Simulation summary

compound  space group  system  experiment  method  remark  theoretical band gap [eV]
Ca$_{2}$ZnAs$_{2}$  I4/mmm  -  -  PBEsol  doubtful: the gap is so narrow that the bands may be crossed or inverted  0.12
KLiTe  P4/nmm  -  -  mBJ  -  4.01
AuCuAl2  P3m1  -  -  optB88-vdW  -  0.00
SnMoSe4  I-4  -  -  MS2  -  0.00
TiSi2C3  I-4m2  +2% biaxial strain in the (001) plane  -  HSEsol  -  1.66
zinc-blende boron phosphide  F$\bar{4}$3m  -  band gap = 2.0 eV (300 K)  HSE06  -  2.10
AlSb  F-43m  at 1 GPa  AlSb (zincblende, F-43m) at ambient pressure: band gap = 1.6 eV (0 K)  PBE0  -  2.51
zircon-type lutetium phosphate  -  under 12 GPa pressure  LuPO4 (I41/amd) at ambient pressure: band gap = 8.27 eV (approximate)  r2SCAN+rVV10  -  7.25
NbC  P-6m2  on the lattice of NbN  unstrained NbC (Fm-3m): band gap = 0 eV (a metal, no gap)  MS2  -  0.00
SrGaSnH  P3m1  at the lattice parameters of SrGaGeH  -  PBE  doubtful: the gap is so narrow that the bands may be crossed or inverted  0.06
fluorite-type vanadium dihydride  -  -1.5% equibiaxial strain in (001)  -  r2SCAN  -  0.00
TaVN$_{2}$  Pmm2  -  -  PBE+rVV10L  -  0.00
T2-MgAl$_{2}$C$_{2}$  -  -  -  PBE0@PBE  -  3.11
ordered Al$_{0.75}$In$_{0.25}$N  Cm  -  -  PBE  -  2.16
ordered Ge$_{0.125}$Si$_{0.875}$  P$\bar{4}$m2  -  -  TASK  -  0.97
δ-AuSn  P6$_{3}$/mmc  -  band gap = 0 eV (B8_1, a metal, no gap)  PBEsol  -  0.00